Calculated properties

| compound | space group | case | theory | remark | result | expt. |
|---|---|---|---|---|---|---|
| 4H-NbSe₂ | P-6m2 | - | r2SCAN+rVV10 | the magnetic order is undecided | maximum magnetic moment on an individual atom 0.55 μB; magnetization 0.15 T; unsigned degree of spin polarisation at EF 64 %; energetic preference for ferromagnetism over the lowest-lying alternative ordering 2 meV per magnetic atom | - |
| Rb2Ga2Se3 | C2/m | (10-1) surface | r2SCAN+rVV10 | - | specific surface energy 0.34 J m⁻² | - |
| V3O5 | P-1 | - | r2SCAN+U | - | bulk elastic modulus 211 GPa | V3O5 (phase not stated): bulk modulus = 269 GPa (single crystal, isothermal, linear P-V fit to 5.5 GPa, static compression) |
| LiAc₂AgO₄ | P4/mmm | - | r2SCAN meta-GGA | - | E_f -2.60 eV per atom | - |
| Li₂MgSiTe₄ | I-42m | - | r2SCAN+rVV10 | - | V/N 29.8 Å³ per atom | - |
| RbZrAsSe | R3m | - | HSE06 hybrid DFT | - | calculated smallest direct gap 1.66 eV; calculated fundamental gap including spin–orbit effects 0.90 eV | - |
| Zn₃WO₆ | R-3 | - | r2SCAN+rVV10 | - | net spin moment 0.00 Bohr magnetons per atom | - |
| K2Sc9Te10 | P-3m1 | - | r2SCAN+rVV10 | - | E_f -1.31 eV per atom | - |
| Na2Li2Sr2CaSi2N6 | Cm | (010) surface | r2SCAN meta-GGA | - | ionization potential (IP) 2.44 eV | - |
| LaRu3B2 | P6/mmm | (11-21) surface | RPBE | on (11−21), next to B, La and Ru | Ea(N₂(g) dissociative adsorption, RPBE) 0.23 eV; RPBE dissociative adsorption energy of N₂ (adjacent fragments) -1.36 eV | - |
| BaPdAs | P63/mmc | - | r2SCAN meta-GGA | - | net spin moment 0.00 Bohr magnetons per atom | - |
| Mg₃CdV₄F₁₆ | Immm | - | r2SCAN+U | - | maximum magnetic moment on an individual atom 2.27 μB; magnetization 0.00 T; energetic preference for ferromagnetism over the lowest-lying alternative ordering -15 meV per magnetic atom | - |
| Li₃Ga₃As₄O₁₂ | P2₁2₁2 | point defect V_Ga× | r2SCAN meta-GGA | - | change in net magnetic moment per vacancy 1 μB | - |
| SrZn₁₂(110) slab | Fm-3c | - | r2SCAN meta-GGA | - | work function Φ 3.67 eV | - |
| NaBi₁₂O₂₀ | I23 | - | r2SCAN meta-GGA | - | density ρ 9.06 g/cm³; signed distance to the hull of all other phases (positive above) 82 meV per atom; energy of cohesion 3.77 eV per atom; total DOS at the Fermi energy 0.55 per eV per atom | - |
| Cs₇Zn₁₂InSe₁₆ | P1 | point defect V_Zn× | r2SCAN+rVV10 | - | change in net magnetic moment per vacancy 0.00 μB | - |
| wurtzite ZnSe | - | - | r2SCAN+rVV10 | - | calculated band gap 1.93 eV | band gap = 2.79 eV (single crystal, 295 K, photoconductivity maximum) |
| CdSn2F9 | P-1 | - | HSEsol | - | net spin moment 0.00 Bohr magnetons per atom | - |
| Li₂GaAlTe₄ | I-4 | - | derived from HSE06+D3, and from the study of doping limits (r2SCAN, against HSE06's band edges) | - | energy difference between the n-type and p-type doping limits 1.49 eV | - |
| KLaVO4 | P4/nmm | - | r2SCAN meta-GGA | - | maximum magnetic moment on an individual atom 0.67 μB; magnetization 0.00 T; energetic preference for ferromagnetism over the lowest-lying alternative ordering -71 meV per magnetic atom | - |
| inverse spinel NiAl₂O₄ | Imma | - | r2SCAN meta-GGA | - | maximum magnetic moment on an individual atom 1.63 μB; magnetization 0.00 T; energetic preference for ferromagnetism over the lowest-lying alternative ordering -10 meV per magnetic atom | - |
| Ag₇MgAl₇TcF₃₂ | P1 | - | r2SCAN meta-GGA | - | E_f -2.94 eV per atom | - |
| FeGa₇(BAs₄O₁₆)(AsO₄)₅ | C2 | - | r2SCAN+U | - | E_f -1.73 eV per atom | - |
| InMo6Se2S6 | R-3 | - | r2SCAN meta-GGA | - | E_f -0.70 eV per atom | - |